- ordered Hf0.5Zr0.5N (P4/mmm), (110) face, 9.0-Å-thick slab: PBE electron work function 2.03 eV
- Bi2Se3, Sb at the Se position (SbSe) (3-fold site) in a sheet, 16.7% Sb doping: r2SCAN+rVV10 (remark: doubtful) electron work function 5.35 eV
- In3Se2S (Cm), 2D sheet, 2L: PBE+D3(BJ) m_e* 0.17 m0
- Zr3CN2 (I4/mmm), neutral N monovacancy (VN), 30-site supercell: r2SCAN density of electronic states g(E) within roughly 0.4 eV on either side of the Fermi level 0.253 states/eV per atom
- ordered In0.5Ga0.5As0.5Sb0.5 (R3m): PET-OMat-S (machine-learned potential) ΔE_f -0.12 eV/atom
- GaInNAs (R3m), (11-20) face, 7.4-Å-thick slab: PW91 (remark: doubtful: the cell's symmetry or starting geometry may have kept it from a lower structure) IP 4.65 eV
- InAlO3 (P6_3/mmc), (10-10) face, 5.6-Å-thick slab: optB88-vdW conduction band minimum below the vacuum level 4.80 eV
- rock-salt PbSe, (001) face, 12.4-Å-thick slab: revPBE calculated lowest direct bandgap 1.122 eV [expt.: bulk PbSe (rocksalt, Fm-3m): smallest direct gap 0.29 eV (300 K)]
- Bi3SbS3Te3 (Pm), 2D sheet, 2L: HSE06@PBE (remark: doubtful) IP 5.61 eV
- InCu2La (Fm-3m), neutral La monovacancy (VLa), 32-atom cell, μ_i = μ_i(pure element): PET-OMat-S (machine-learned potential) defect formation energy 1.17 eV
- SnHf3O8 (Immm), (001) surface, 10.2 Å film: PBEsol mean nearest-neighbor separation 2.006 Å, extent of the slab's atomic coordinates along the surface normal 9.455 Å, shortest interatomic contact 1.944 Å
- ordered Cd0.6Hg0.4Se0.2Te0.8 (I-4m2): PBE bulk modulus B_0 36 GPa
- WNa2O4 (Fd-3m): r2SCAN+rVV10 ΔE_f -2.36 eV/atom [expt.: formation enthalpy -1545 kJ/mol (reaction calorimetry)]
- ordered Mg0.2Zn0.8O (R3m), neutral Zn monovacancy (VZn) (site 4 of 4), 30-atom cell, μ_i = μ_i(pure element): PBEsol defect formation energy 5.55 eV
- ordered NbAs0.5P0.5 (Imm2), (100) face, 5.1-Å-thick slab: WC density of electronic states g(E) within roughly 0.2 eV on either side of the Fermi level 0.805 states/eV per atom
- 3C-SiC (F-43m), (110) surface, 4.6 Å film, hydrogen-capped: r2SCAN conduction band minimum below the vacuum level 2.37 eV